{"compound": "CdFeNiO4", "space_group": "#63", "method": "PBE+U", "V/N [Å3/atom]": 12.9}
{"compound": "As2Nb3P2Ta", "space_group": "#25", "system": "+2.4% uniaxial strain parallel to [001]", "method": "DFT (PBEsol)", "V/N [Å3/atom]": 16.5}
{"compound": "Co4Ni2Ru", "space_group": "#8", "system": "(010) biaxial strain, ε = +1.6%", "method": "PET-OMat-S (machine-learned potential)", "V/N [Å3/atom]": 11.6}
{"compound": "KI", "space_group": "Pm-3m", "method": "PET-OMAD-S (machine-learned potential)", "V/N [Å3/atom]": 37.8, "experiment": "KI (Fm-3m): volume = 43.78 Å³/atom (diffraction)"}
{"compound": "GeTi", "space_group": "#225", "method": "PET-MAD-S 1.6 (machine-learned potential)", "V/N [Å3/atom]": 17.1}
{"compound": "Ca2Cu2CrO5", "space_group": "Cmmm", "method": "PBE+U", "V/N [Å3/atom]": 12.5}
{"compound": "CdCu2MgO4", "space_group": "#6", "method": "PET-OMat-S (machine-learned potential)", "V/N [Å3/atom]": 12.8}
{"compound": "CuInO2", "space_group": "#160", "system": "+1.5% uniaxial strain parallel to [11-20]", "method": "DFT (r2SCAN)", "V/N [Å3/atom]": 13.4, "experiment": "unstrained CuInO2 (R-3m): volume = 13.60 Å³/atom (diffraction)"}